DFT results

Calculations on Ru_Co (next to 9 Co and 3 Ni) in Co₂NiAl (R3m, No. 160) (with 6.25% ruthenium) with PBEsol yield a unit-cell edge length a of 2.569 Å, a c of 47.30 Å, a ⟨dNN⟩ (dopant site, 12-fold coordination) of 2.540 Å and a lattice volume change on a per-atom basis of 0.957 %.

Calculations on ordered PbS₀.₇₅Se₀.₂₅ (P1̄, No. 2) with PBEsol yield a unit-cell edge length a of 4.211 Å, a length of lattice vector b of 9.424 Å and a c of 11.14 Å.

With HSE06, we obtain for GaAlTe₃ (Cc, No. 9) a unit-cell edge length a of 7.290 Å, a length of lattice vector b of 12.83 Å, a c of 7.248 Å, a crystal density of 4.950 g/cc, an average nearest-neighbour interatomic distance of 2.600 Å and a conventional unit cell angle β of 108.4 degrees.

With r²SCAN, we obtain for Au₆CuAl₂ (Fmmm, No. 69) a unit-cell edge length a of 4.137 Å, a length of lattice vector b of 11.28 Å, a c of 12.46 Å, a crystal density of 14.84 g/cc, an average nearest-neighbour interatomic distance of 2.659 Å and a minimum nearest-neighbour distance of 2.642 Å.

With HSE06, we obtain for Ge_O in wakefieldite (YVO₄) (1 out of 24) a unit-cell edge length a of 7.126 Å, a c of 6.500 Å, an avg. dopant–NN distance of 1.937 Å and a lattice volume change on a per-atom basis of 3.781 %.

Calculations on I substituting for Se (6-fold site) in YSc6Se8 (I4/mmm) (1 in 16) with r²SCAN yield a unit-cell edge length a of 7.803 Å, a c of 11.05 Å, a ⟨dNN⟩ (dopant site, 6-fold coordination) of 3.005 Å and a lattice volume change on a per-atom basis of 2.820 %.

With r²SCAN, we obtain for Pb substituting for As in Y5As3 (P-31m) (1 in 18) a unit-cell edge length a of 8.533 Å, a c of 6.152 Å, a ⟨dNN⟩ (dopant site, 11-fold coordination) of 3.240 Å and a lattice volume change on a per-atom basis of 1.261 %.

Calculations on O substituting for N (site 3 of 4) in Ta4Nb3N7 (P-6m2) (3.57% O) with r²SCAN yield a unit-cell edge length a of 2.942 Å, a c of 20.20 Å, a ⟨dNN⟩ (dopant site, 6-fold coordination) of 2.254 Å and a lattice volume change on a per-atom basis of 0.067 %.

With r²SCAN, we obtain for IrIn₅ (I4/mcm, No. 140) a unit-cell edge length a of 7.167 Å and a c of 10.62 Å.

Calculations on Fe₄CoGa₂ (R3̄m, No. 166) with PBEsol yield a unit-cell edge length a of 3.988 Å, a c of 17.40 Å, a crystal density of 8.768 g/cc, an average nearest-neighbour interatomic distance of 2.401 Å and a minimum nearest-neighbour distance of 2.330 Å.

With r²SCAN, we obtain for O substituting for N (next to 4 Al and 2 In) in Sc2InAl3N6 (Pmm2) (1 in 24) a unit-cell edge length a of 3.012 Å, a length of lattice vector b of 4.374 Å, a c of 9.184 Å, a ⟨dNN⟩ (dopant site, 6-fold coordination) of 2.218 Å and a lattice volume change on a per-atom basis of -0.062 %.

With r²SCAN, we obtain for C_Sb (site 1 of 2) in B₃Sb₂As (P3m1, No. 156) (with 25% carbon) a unit-cell edge length a of 3.557 Å, a c of 8.549 Å, a ⟨dNN⟩ (dopant site, 4-fold coordination) of 2.040 Å and a lattice volume change on a per-atom basis of -9.921 %.

With r²SCAN, we obtain for D019 MoIr₃ a unit-cell edge length a of 5.502 Å and a c of 4.388 Å. Measurements on it find a = 5.487, c = 4.385 Å (polycrystal, X-ray powder diffraction).

Calculations on Si substituting for Ga (next to 1 In and 3 Se) in In2GaTeSe2 (P3m1) (16.7% Si) with r2SCAN+D3(BJ) yield a unit-cell edge length a of 4.058 Å, a c of 25.24 Å, a ⟨dNN⟩ (dopant site, 4-fold coordination) of 2.428 Å and a lattice volume change on a per-atom basis of 0.751 %.

Calculations on ZnSn₂ (I4/mcm, No. 140) with r²SCAN yield a unit-cell edge length a of 7.379 Å and a c of 5.105 Å.

With r²SCAN, we obtain for In_Si in β-Sr₂SiO₄ (P2₁/c, No. 14) (1 out of 4) a unit-cell edge length a of 5.777 Å, a length of lattice vector b of 7.250 Å, a c of 11.21 Å, a ⟨dNN⟩ (dopant site, 4-fold coordination) of 2.034 Å and a lattice volume change on a per-atom basis of 6.364 %.

Calculations on P substituting for Se (4-fold site) in Bi5Se8 (F-43m) (12.5% P) with r²SCAN yield a unit-cell edge length a of 11.92 Å, a ⟨dNN⟩ (dopant site, 4-fold coordination) of 2.834 Å and a lattice volume change on a per-atom basis of -3.800 %.

With PBEsol, we obtain for P_C (next to 4 Sn) in Sn₂Si₂CGe₃ (Cmm2, No. 35) (with 25% phosphorus) a unit-cell edge length a of 8.066 Å, a length of lattice vector b of 15.63 Å, a c of 5.538 Å, a ⟨dNN⟩ (dopant site, 4-fold coordination) of 2.569 Å and a lattice volume change on a per-atom basis of 2.677 %.

With r²SCAN, we obtain for V₅Rh₄Pd (P4/mmm, No. 123) a unit-cell edge length a of 2.702 Å and a c of 18.49 Å.

Calculations on Hg_In (next to 11 Ag and 1 In) in Ag₁₃In₃ (Amm2, No. 38) (1 out of 6) with r²SCAN yield a unit-cell edge length a of 8.366 Å, a length of lattice vector b of 8.208 Å, a c of 8.449 Å, a ⟨dNN⟩ (dopant site, 12-fold coordination) of 2.967 Å and a lattice volume change on a per-atom basis of -0.007 %.

Calculations on Ge_In (8-fold site) in Sr₃Mg₂In₉ (C2/m, No. 12) (1 out of 18) with r²SCAN yield a unit-cell edge length a of 15.18 Å, a length of lattice vector b of 11.05 Å, a c of 4.809 Å, a ⟨dNN⟩ (dopant site, 8-fold coordination) of 3.133 Å and a lattice volume change on a per-atom basis of -0.786 %.

With r²SCAN, we obtain for Ga_Ti in HfTiN₂O (I4mm, No. 107) (1 out of 5) a unit-cell edge length a of 3.881 Å, a c of 10.42 Å, an avg. dopant–NN distance of 1.806 Å and a lattice volume change on a per-atom basis of 0.242 %.

Calculations on SrSn₂Te₃ (C2/m, No. 12) with r²SCAN yield a unit-cell edge length a of 7.950 Å, a length of lattice vector b of 13.87 Å, a c of 4.595 Å, a crystal density of 5.686 g/cc, an average nearest-neighbour interatomic distance of 3.214 Å and a conventional unit cell angle β of 125.3 degrees.

Calculations on Cu₂O (P4₃2₁2, No. 96) with r²SCAN yield a unit-cell edge length a of 3.709 Å, a c of 11.15 Å, a crystal density of 6.196 g/cc, an average nearest-neighbour interatomic distance of 1.855 Å and a minimum nearest-neighbour distance of 1.855 Å. As measured, Cu2O (cubic, Pn-3m) has a density of 6 g/cm³ (298 K).

Calculations on SrGeF₆ (R3̄, No. 148) with r²SCAN yield a unit-cell edge length a of 5.307 Å and a c of 14.74 Å.

With r²SCAN, we obtain for InNiBi (F4̄3m, No. 216) a unit-cell edge length a of 6.386 Å.

With r²SCAN, we obtain for Zn_Zr (6-fold site) in hexagonal ZrO (P6̄2m, No. 189) (1 out of 18) a unit-cell edge length a of 5.294 Å, a c of 3.184 Å, a ⟨dNN⟩ (dopant site, 6-fold coordination) of 2.369 Å and a lattice volume change on a per-atom basis of 0.099 %.

With r²SCAN, we obtain for Pt₃Zn₂ (P4/mmm, No. 123) a unit-cell edge length a of 2.816 Å, a c of 18.14 Å, a crystal density of 16.54 g/cc, an average nearest-neighbour interatomic distance of 2.667 Å and a minimum nearest-neighbour distance of 2.633 Å.

With r²SCAN, we obtain for RuN₂ (Pnnm, No. 58) a unit-cell edge length a of 4.066 Å, a length of lattice vector b of 4.887 Å and a c of 2.710 Å. Experiment gives it a = 4.073, b = 4.888, c = 2.707 Å (on the paper's own axes).

With PBEsol, we obtain for Pt₃Ni (Pmmm, No. 47) a unit-cell edge length a of 2.723 Å, a length of lattice vector b of 3.769 Å and a c of 5.464 Å.

With r²SCAN, we obtain for MoPd₅Ag₂ (I4/mmm, No. 139) a unit-cell edge length a of 3.960 Å, a c of 15.77 Å, a crystal density of 11.33 g/cc, an average nearest-neighbour interatomic distance of 2.734 Å and an average bond length from Ag to its 12 closest atoms of 2.853 Å.

With r²SCAN, we obtain for Ga_Hg (9-fold site) in Ca₅Hg₃ (Fmmm, No. 69) (1 out of 12) a unit-cell edge length a of 11.37 Å, a length of lattice vector b of 11.52 Å, a c of 14.96 Å, a ⟨dNN⟩ (dopant site, 9-fold coordination) of 3.150 Å and a lattice volume change on a per-atom basis of -0.454 %.